First-principles data

According to r2SCAN with independent particles and HSE06's gap, gadolinium gallium oxide (Gd₁₂Ga₄O₂₃) (Pm, monoclinic) (gap: HSE06, wavelength: 589, thickness: 500) has a difference in optical absorption threshold between polarizations of 0.02 eV, an optical absorption coefficient α at 589 nm of 0.00 per μm, a maximum theoretical power conversion efficiency (PCE) of a solar absorber layer 500 nm thick of 0.5 %, an IPA optical dielectric constant of 4.15 and an Abbe number of 24.4. At the r2SCAN level, barium strontium oxide (Ba₃Sr₄O₇) (Immm, orthorhombic) shows a cell volume per atom of 19.0 A^3/atom. At the DD-r2SCANH level, aluminum vanadium nitride (Al₃VN₄) (P6₃/mmc, hexagonal) shows a DD-r2SCANH minimum direct gap minus fundamental gap of 0.35 eV. According to r2SCAN+rVV10, NiSn3As4 (I-42m) has a shear modulus of elasticity of 26 GPa and a Young's modulus of elasticity of 70 GPa. According to r2SCAN+rVV10, NaIr3GaAl2 (P4/nmm) has a mass per unit volume of 10.71 g/cm³, a ΔE vs. competing phases of 66 meV/atom, a cohesive energy of 5.57 eV/atom and a total DOS at the Fermi energy of 0.29 per eV per atom. According to r2SCAN, titanium oxide (Ti₃O) (Pmma, orthorhombic) has a mass per unit volume of 4.96 g/cm³, a ΔE vs. competing phases of -24 meV/atom, a cohesive energy of 5.76 eV/atom and a total DOS at the Fermi energy of 0.25 per eV per atom. According to r2SCAN, the (010) facet of Ti₂FeCo₃GaGe (Cmme, orthorhombic) has a γ_surf of 2.15 J/m2. At the r2SCAN level, V_{Mg}⁰ in MgSi₇P₂ (I4̄m2, tetragonal) shows a vacancy-induced change in total magnetic moment of 0.00 Bohr magnetons. At the r2SCAN+U level, strontium cobalt oxide (SrCo₂O₄) (P2₁/m, monoclinic) shows a net magnetization of 0.00 μ_B/atom. According to r2SCAN, the (100) facet of Mg-Co compound Mg₃Co₂ (P4₁32, cubic) has a vacuum work function of 3.65 eV. According to r2SCAN, cesium lead hafnium oxide (Cs₂PbHf₂O₆) (R3, rhombohedral) has a theoretical energy gap of 3.44 eV. When SrSnO3 (Pnma) is measured, the volume is 13.13 Å³/atom (diffraction). According to HSE06, tetragonal perovskite strontium tin oxide has a cell volume per atom of 13.2 A^3/atom.